Computed values

Experimentally, KFeSe2 (C2/c) has an ordered moment of 3 μB (powder, for Fe, neutron diffraction). DFT-PBEsol predicts that monoclinic KFeSe₂ (space group C2/c) has a maximum site-projected spin moment of 2.625 Bohr magnetons.